{"formula": "Al4As4CdSe", "sg": "R3m, #160", "case": "(11-20) surface plane, film 6.1 angstroms in thickness", "xc": "HSE06", "calculated Eg (direct) [eV]": 1.138}
{"formula": "3R-tungsten disulfide", "xc": "r²SCAN+D3(BJ)", "calculated Eg (direct) [eV]": 1.972, "experimental value": "smallest direct gap = 2.06 eV (3R, 77 K, A exciton transition energy, exciton binding not added)"}
{"formula": "α-GaHO2", "case": "(010) surface plane, film 4.5 angstroms in thickness", "xc": "HSE06", "calculated Eg (direct) [eV]": 4.765, "experimental value": "GaHO2 (Pnma): band gap = 4.9 eV (nanostructure, UV-vis absorption)"}
{"formula": "Ca2Na3O6Ta", "sg": "Fddd, #70", "case": "(001) surface plane, film 9.8 angstroms in thickness", "xc": "HSE06", "calculated Eg (direct) [eV]": 3.793}
{"formula": "CaMg2O8P2", "sg": "P-3, #147", "case": "(10-11) surface plane, film 7.7 angstroms in thickness", "xc": "BEEF-vdW", "calculated Eg (direct) [eV]": 4.356}
{"formula": "antifluorite lithium sulfide", "case": "(110) surface plane, film 16.1 angstroms in thickness", "xc": "PBEsol", "calculated Eg (direct) [eV]": 3.382}
{"formula": "GeO6ScTa", "sg": "P42nm, #102", "case": "(100) surface plane, film 9.3 angstroms in thickness", "xc": "HSE06", "calculated Eg (direct) [eV]": 4.340}
{"formula": "CuGeNO", "sg": "Pmc21", "xc": "PBEsol", "calculated Eg (direct) [eV]": 1.262}
{"formula": "ceria (CeO2)", "xc": "HSEsol", "calculated Eg (direct) [eV]": 3.730, "experimental value": "smallest direct gap = 3.27 eV (cubic fluorite, powder, UV-vis absorption)"}
{"formula": "GeSi3", "sg": "Pmmn, #59", "case": "(001) surface plane, H-passivated thin film, t = 10.9 Å", "xc": "HSE06", "calculated Eg (direct) [eV]": 1.775}
{"formula": "InGa3AlP5", "sg": "Cm", "case": "(010) surface, 3.9 Å film", "xc": "LDA", "calculated Eg (direct) [eV]": 1.934}
{"formula": "In3Al2N3P2", "sg": "Cm", "case": "(010) surface, 7.2 Å film", "xc": "r2SCAN", "calculated Eg (direct) [eV]": 1.478}
{"formula": "InAl4N5", "sg": "I-4", "xc": "HISS", "calculated Eg (direct) [eV]": 5.047, "experimental value": "Al0.8In0.2N (alloy, P63mc): band gap = 4.44 eV (film, in the basal plane, 300 K, spectroscopic ellipsometry)"}
{"formula": "S3SnSr2", "sg": "C2/c, #15", "case": "(001) surface plane, film 15.9 angstroms in thickness", "xc": "HSEsol", "calculated Eg (direct) [eV]": 2.482}
{"formula": "HgSe2TeZn2", "sg": "P3m1, #156", "case": "(11-20) surface plane, film 4.2 angstroms in thickness", "xc": "HSE06", "calculated Eg (direct) [eV]": 2.691}
{"formula": "HfPt2Se8Ti", "sg": "C2, #5", "case": "2D form, number of layers: 1", "xc": "HSE06+D3(BJ)", "calculated Eg (direct) [eV]": 1.508}
{"formula": "Rb2LiCoCl6", "sg": "P-3m1", "case": "(11-20) surface, 10.3 Å film", "xc": "PBEsol", "calculated Eg (direct) [eV]": 0.676}
{"formula": "Sn4GeSSe9", "sg": "Cm", "xc": "LDA", "calculated Eg (direct) [eV]": 0.433}
{"formula": "I5In4Rb", "sg": "I4/m, #87", "case": "(110) surface plane, film 7.7 angstroms in thickness", "xc": "rVV10", "calculated Eg (direct) [eV]": 2.335}
{"formula": "cadmium metagermanate (CdGeO3)", "sg": "C2/c, #15", "case": "(001) surface plane, film 5.3 angstroms in thickness", "xc": "PBEsol", "calculated Eg (direct) [eV]": 1.388}
{"formula": "PbSSnTe", "sg": "P21/m, #11", "case": "(010) surface plane, film 4.3 angstroms in thickness", "xc": "HSE06", "calculated Eg (direct) [eV]": 1.947}
{"formula": "AlHRbSb", "sg": "R3m, #160", "xc": "sX-LDA", "calculated Eg (direct) [eV]": 1.978}
{"formula": "AlInSe2", "sg": "P-1, #2", "case": "(010) surface plane, film 20.2 angstroms in thickness", "xc": "PBEsol", "calculated Eg (direct) [eV]": 1.168}
{"formula": "Hf4PtS10", "sg": "C2/m, #12", "case": "2D form, 2-layer stack", "xc": "r²SCAN+D3(BJ)", "calculated Eg (direct) [eV]": 1.605}